Simulation summary

Crystal & Space group & Case & Method & Remark & Mean atomic volume [Å3/atom] & measured \\
\hline
SrTiO3 & Amm2 & - & rigid-ion Morse (force field) & doubtful & 12 & SrTiO3 (Pm-3m): volume 11.85 Å³/atom (diffraction) \\
rock-salt indium(III) nitride & - & - & PW91 & - & 13 & InN (P63mc): volume 15.39 Å³/atom (diffraction) \\
ClV2 & C222 & - & PET-MAD-S 1.6 (machine-learned potential) & - & 15 & - \\
ordered Mg0.5Zn0.5O & Ama2 & - & rigid-ion Morse (force field) & - & 12 & - \\
Co6Ga2Y3 & Im-3m & - & PBE & - & 16 & - \\
Al4P3As & Pmm2 & - & PBEsol & - & 21 & - \\
BaRuO2Se & P4/mmm & at 15 GPa & PET-OMat-S (machine-learned potential) & - & 16 & - \\
cadmium selenate & Cmcm & +0.75% uniaxial strain along [100] & PBE & - & 15 & - \\
ordered Al0.75In0.25N & Amm2 & Ima2 order & PBE & - & 12 & - \\
Eu2SnZn3 & Pmc21 & - & PBE+U & - & 25 & - \\
CWZr & Ima2 & - & RPBE & - & 14 & - \\
V3Mn3Ga2N2 & P-4m2 & -0.5% biaxial strain in the (110) plane & MACE-MPA-0 (machine-learned potential) & - & 12 & - \\
CCd2Rb4S2 & P4/mmm & at 1.5 GPa & PBE & - & 29 & - \\
B4HfNb & P6/mmm & - & PET-OMAD-S (machine-learned potential) & - & 9 & - \\
CrGe2La & Cmcm & - & PBEsol & - & 21 & - \\
ordered CdS0.5Se0.5 & P-4m2 & - & PET-OMat-S (machine-learned potential) & - & 28 & - \\
Bi2BrGdO4 & P4/mmm & - & PBE & - & 18 & volume 17.40 Å³/atom (diffraction) \\
MgZnGeO4 & Imma & - & PBEsol & - & 11 & - \\
C3Ge2Si3Sn2 & R3m & +1% biaxial strain in the (0001) plane & PET-OMat-S (machine-learned potential) & - & 17 & - \\
gallium(III) arsenide & - & - & PET-OMat-S (machine-learned potential) & - & 24 & volume 22.59 Å³/atom (diffraction) \\
Ge4ScV & F222 & -0.5% biaxial strain in the (010) plane & PBE & - & 16 & - \\
Ge2PbSn & P-4m2 & -0.75% uniaxial strain along [100] & PBE & - & 32 & - \\
La5YO9 & Cm & - & MACE-MPA-0 (machine-learned potential) & - & 16 & - \\
MoCo & P-6m2 & - & PBE & - & 13 & - \\